Simulation summary

AgIn5S8 (F-43m) by PBE → volume per atom 24.2 Å³/atom
Mg3Zn5S4Se4 (Pm), +1.5% uniaxial strain along [010] by MACE-MPA-0 (machine-learned potential) → volume per atom 23.3 Å³/atom
Sr2AlTaO6 (P4/mmm), uniaxial strain ε = +0.5% along [100] by PET-MAD-S 1.6 (machine-learned potential) → volume per atom 12.0 Å³/atom
alpha-quartz SiO2 (P3221), -1.5% biaxial strain in the (0001) plane by Tersoff (force field) → volume per atom 13.5 Å³/atom [lab value: unstrained SiO2 (P3221): volume = 12.54 Å³/atom (diffraction)]
Sr2Ga3Al5 (P2) by PBEsol → volume per atom 21.4 Å³/atom
Er4FeNi6Ga6 (Im-3m) by PBE → volume per atom 16.6 Å³/atom
ZrTaSi2 (Cmmm) by PET-MAD-S 1.6 (machine-learned potential) → volume per atom 17.0 Å³/atom
CaZn3O4 (Pmm2) by RPBE → volume per atom 14.0 Å³/atom
cubic Ti2C, under biaxial strain of -1.5% in the (001) plane by PBE → volume per atom 13.2 Å³/atom
CsKGe2Cl6 (P4/mmm) by PET-OMat-S+D3(BJ) (machine-learned potential) → volume per atom 28.8 Å³/atom
SnSi3O8 (Cmmm) by PET-OMat-S (machine-learned potential) → volume per atom 9.1 Å³/atom
ScZn3 (P6_3/mmc) by PBEsol → volume per atom 15.7 Å³/atom
Na2HgF4 (I4/mmm), external pressure of 2 GPa by SevenNet-0 (machine-learned potential) → volume per atom 17.3 Å³/atom
HfVNb2N4 (P2/m), +0.8% biaxial strain in the (100) plane by PBE → volume per atom 10.6 Å³/atom
SnC (P6_3mc), uniaxial strain ε = +3% along [1-100] by WC → volume per atom 16.7 Å³/atom
Cd3MgS3Se (P3m1) by PET-OMat-S (machine-learned potential) → volume per atom 26.3 Å³/atom